Computed values

monoclinic Ga2Zn3Te6 in #5 / HSE06 hybrid DFT / theoretical band-gap energy 1.53 eV; vs observed: Ga2Zn3Te6 (alloy, F-43m): band gap 1.53 eV (300 K, handbook value)
tetragonal PdRb2H4 in #136 / GW (G₀W₀@r²SCAN) / theoretical band-gap energy 5.50 eV